Sc₄O₄(OH)₃F (Pm, monoclinic) by r2SCAN => mean atomic volume 12.1 Å3/atom
PaRu (Cmcm, orthorhombic) by r2SCAN => mean atomic volume 20.6 Å3/atom
LaPdCd (P6̄2m, hexagonal) by r2SCAN => mean atomic volume 23.9 Å3/atom
Na₃SCl (P6₃mc, hexagonal) by r2SCAN+rVV10 => mean atomic volume 25.8 Å3/atom
Os₂Pd₂Be₃ (I4/mmm, tetragonal) by r2SCAN => mean atomic volume 11.5 Å3/atom
MoAs₂ (C2/m, monoclinic) by r2SCAN => mean atomic volume 17.0 Å3/atom; vs expt.: MoAs2 (C2): volume 16.77 Å³/atom (diffraction)
WO₂Cl₂ (Cc, monoclinic) by r2SCAN+D4 => mean atomic volume 20.9 Å3/atom
PON (Pna21) by HSE06 => mean atomic volume 14.5 Å3/atom